| Crystal | Symmetry | Case | Theory | Remark | Result | lab value |
|---|---|---|---|---|---|---|
| LaYGa2O6 | R32, #155 | - | WC | - | cell volume per atom 12 Å³/atom | - |
| BeZnSiGeAs4 | I-4 | - | PET-MAD-S 1.6 (machine-learned potential) | - | elastic stiffness c44 62.33 GPa; maximum zone-centre phonon frequency ω_max of the modelled cell 508.4 1/cm; alloy formation enthalpy from the I-4 parent compounds BeZnGe2As4 and BeZnSi2As4 1.732 meV per atom; Poisson's ratio (Voigt–Reuss–Hill average) 0.221; longitudinal sound speed in the polycrystalline material 5.334 km/s; vt (polycrystal) 3.191 km/s | - |
| Be2Hf | P6/mmm, #191 | neutral interstitial N atom (N_{i}), 36-site supercell | r2SCAN meta-GGA | - | maximum host-atom displacement Δr_max 0.178 Å | - |
| Ba2GeTe5 | Cm, #8 | neutral Te monovacancy (VTe) (site 3 of 4), 32-atom simulation cell, with respect to the elemental phases | HSE06 hybrid DFT | doubtful: it includes the strain energy of another functional's geometry | formation enthalpy 0.1 eV | - |
| La2Pt3GaSi4 | P-4m2, #115 | neutral Si monovacancy (VSi) (site 2 of 3), 30-atom simulation cell, with respect to the elemental phases | HSE06 hybrid DFT | doubtful: it includes the strain energy of another functional's geometry | formation enthalpy 2.1 eV | - |
| Ti2CO(1 1 0) surface | I41/amd, #141 | 7.5 Å thick | vdW-DF2 | - | work function Φ 3.2 eV | - |
| La2Pd3RuGe4 | P-4m2, #115 | neutral La monovacancy (VLa), 30-site supercell | r2SCAN meta-GGA | - | avg. 1NN radial relaxation around the defect (+ outward, − inward) -0.021 Å; maximum host-atom displacement Δr_max 0.090 Å | - |
| Heusler FeCo2Ge | Fm-3m | Sn substituting for Co, 1 in 16 | OFR2 | - | DOS within ~0.4 eV of EF 0.854 states/eV per atom; spin polarization ratio near the Fermi energy -60.17 %; total spin moment per cell 44.44 μ_B; maximum spin magnetic moment on a single atom 2.964 μ_B | - |
| Hf3Sc3Ru4Ga2 | I4/mmm, #139 | - | HSE06 hybrid DFT | - | enthalpy of formation -0.8 eV/atom | - |
| Cs2KLi3Se3O12 | Imm2, #44 | - | DFT (PBEsol) | - | ⟨ε∞⟩ 2.382; isotropically averaged refractive index n(λ → ∞) 1.544 | - |
| TiW2(0 0 1) surface | I4/mmm, #139 | 9.5 Å thick | r2SCAN+SOC | - | work function Φ 4.0 eV | - |
| Hg2Mg4SSe5 | Cm | - | PET-OMAD-S (machine-learned potential) | - | θD from the mean sound velocity 183.8 K | - |
| FeCo4Ge | C2/m | (100) surface, 14.9 Å film | DFT (PBEsol) | - | E_surf 2.8 J m-2 | - |
| Ca2RuIrO6 | C2/m | - | optB88-vdW | doubtful | enthalpy of formation -2.1 eV/atom | - |
| MgLaRh4 | F-43m, #216 | neutral La monovacancy (VLa), 24-atom simulation cell, with respect to the elemental phases | PET-OMAD-S (machine-learned potential) | - | formation enthalpy 4.4 eV | - |
| IrB3 | P63/mmc, #194 | neutral B monovacancy (VB) (6-fold site), Ir-rich case, periodic cell with 32 atoms | DFT (PBEsol) | - | formation enthalpy 0.7 eV | - |
| Ge2SbTe2Se | Pm, #6 | - | r2SCAN+rVV10 | - | cell volume per atom 29 Å³/atom | - |
| TiPo | P63/mmc, #194 | - | DFT (PBEsol) | - | cell volume per atom 23 Å³/atom | volume 22.66 Å³/atom (diffraction) |
| Co3PdN | Pm-3m, #221 | Ni substitutional on Pd (NiPd), sublattice concentration 1/8 | r2SCAN meta-GGA | - | ΔE_sub 0.4 eV | - |
| In4AlP4Sb | I-4m2 | - | PET-OMat-S (machine-learned potential) | without LO-TO splitting | highest-frequency Γ mode without LO–TO splitting 382 1/cm | - |
| Ba2MgAsSb | - | (100)-cut slab, thickness ≈ 10 Å, indices referred to the ordered cell, Sr substituted for the outermost Ba | r2SCAN meta-GGA | - | EA 2.7 eV | - |
| Hg4SSe3 | Pmm2 | P substituting for Se (site 1 of 2), 1 in 12 | PET-OMAD-S (machine-learned potential) | - | ΔE_sub 1.0 eV | - |
| LiGaSe2 | I-42d, #122 | - | r2SCAN meta-GGA | - | enthalpy of formation -1.1 eV/atom | - |
| Y2PdGa(1 1 0) surface | P4/mmm, #123 | 4.9 Å thick | r2SCAN+SOC | doubtful | DOS within ~0.2 eV of EF 1.120 states/eV per atom | - |